DFT results

When Nowotny–Juza LiZnN is calculated with DFT-PBEsol (remark: without LO-TO splitting), the highest-frequency Γ mode without LO–TO splitting is 483 cm^-1.
We ran DFT-PBEsol on Sc2ZnAl [P4/mmm] (+3% biaxial strain in the (110) plane, other dimensions held) (remark: without LO-TO splitting) and found that its highest-frequency Γ mode without LO–TO splitting is 256 cm^-1.
We ran DFT-PBEsol on RbVI6 [C2/m] (remark: without LO-TO splitting) and found that its highest-frequency Γ mode without LO–TO splitting is 182 cm^-1.
We ran CHGNet 0.3.0 (machine-learned potential) on Cs2NaMoF6 [Fm-3m] (remark: without LO-TO splitting) and found that its highest-frequency Γ mode without LO–TO splitting is 466 cm^-1.
We ran DFT-HSE06 on NiAgIn4 [P4/mmm] (pressure: 1.5 GPa) (remark: without LO-TO splitting) and found that its highest-frequency Γ mode without LO–TO splitting is 190 cm^-1.
When Mg2AsP7 [P1] (+2% biaxial strain in the (001) plane, other dimensions held) is calculated with DFT-PBEsol (remark: without LO-TO splitting), the highest-frequency Γ mode without LO–TO splitting is 460 cm^-1.
When Cd5STe4 [I-4] is calculated with Stillinger-Weber (force field) (remark: without LO-TO splitting), the highest-frequency Γ mode without LO–TO splitting is 335 cm^-1.
When CuSi2P3 [Imm2] is calculated with DFT-PBEsol (remark: without LO-TO splitting), the highest-frequency Γ mode without LO–TO splitting is 517 cm^-1.
When C15 NbCo2 [Fd-3m] ((001) plane strained biaxially by +3%) is calculated with DFT-HSE06 (remark: without LO-TO splitting), the highest-frequency Γ mode without LO–TO splitting is 368 cm^-1.
We ran DFT (LDA) on SnTe2 [P-3m1] (remark: without LO-TO splitting) and found that its highest-frequency Γ mode without LO–TO splitting is 148 cm^-1.
When Hf2RuCu [Fm-3m] (+0.8% uniaxial strain along [110]) is calculated with DFT-r2SCAN (remark: without LO-TO splitting), the highest-frequency Γ mode without LO–TO splitting is 162 cm^-1.
We ran DFT-r2SCAN on NaLiZrSe3 [C2/m] (+1.6% biaxial strain in the (001) plane) (remark: without LO-TO splitting) and found that its highest-frequency Γ mode without LO–TO splitting is 277 cm^-1.
We ran PET-OMat-S (machine-learned potential) on Fe3CuNi2Ge2 [Fmmm] (remark: without LO-TO splitting) and found that its highest-frequency Γ mode without LO–TO splitting is 286 cm^-1.
Experimentally, TiO2 (rutile, P42/mnm) has a highest zone-centre phonon of 826 cm⁻¹ (single crystal, B2g mode). We ran DFT-PBEsol on TiO2 [P21/c] (remark: without LO-TO splitting) and found that its highest-frequency Γ mode without LO–TO splitting is 1001 cm^-1.
When NbVAu2 [P4/mmm] ((110) plane strained biaxially by -0.75%) is calculated with DFT-HSE06 (remark: without LO-TO splitting), the highest-frequency Γ mode without LO–TO splitting is 204 cm^-1.
We ran PET-MAD-S 1.6 (machine-learned potential) on Sc3In2GaN6 [P3m1] (remark: without LO-TO splitting) and found that its highest-frequency Γ mode without LO–TO splitting is 667 cm^-1.
We ran DFT-HSE06 on V4Rh [I4/m] (remark: without LO-TO splitting) and found that its highest-frequency Γ mode without LO–TO splitting is 326 cm^-1.
We ran DFT-r2SCAN on TiRhCuGa [F-43m] (remark: without LO-TO splitting) and found that its highest-frequency Γ mode without LO–TO splitting is 244 cm^-1.
Measurements on CuAlS2 (I-42d) find a highest zone-centre phonon of 446 cm⁻¹ (single crystal, 300 K, Raman scattering). We ran DFT-PBEsol on chalcopyrite CuAlS2 (remark: without LO-TO splitting) and found that its highest-frequency Γ mode without LO–TO splitting is 436 cm^-1.
When Ca2Pt2Ga [Immm] is calculated with PET-MAD-S 1.6 (machine-learned potential) (remark: without LO-TO splitting), the highest-frequency Γ mode without LO–TO splitting is 217 cm^-1.
As measured, BaS2 (C2/c) has a highest zone-centre phonon of 474 cm⁻¹ (nanostructure, Raman). When BaS2 [Immm] ((010) plane strained biaxially by +1.2%) is calculated with MACE-MPA-0+D3(BJ) (machine-learned potential) (remark: without LO-TO splitting), the highest-frequency Γ mode without LO–TO splitting is 454 cm^-1.
When Pt2Si [I4/mmm] (+2% strain along [001], no Poisson relaxation) is calculated with MACE-MPA-0 (machine-learned potential) (remark: without LO-TO splitting), the highest-frequency Γ mode without LO–TO splitting is 295 cm^-1.
We ran DFT-r2SCAN on NaY2AgSe4 [P2/m] (-1% uniaxial strain along [010]) (remark: without LO-TO splitting) and found that its highest-frequency Γ mode without LO–TO splitting is 221 cm^-1.
We ran MACE-MPA-0 (machine-learned potential) on Cd3ZnSe4 [I-42m] (remark: without LO-TO splitting) and found that its highest-frequency Γ mode without LO–TO splitting is 185 cm^-1.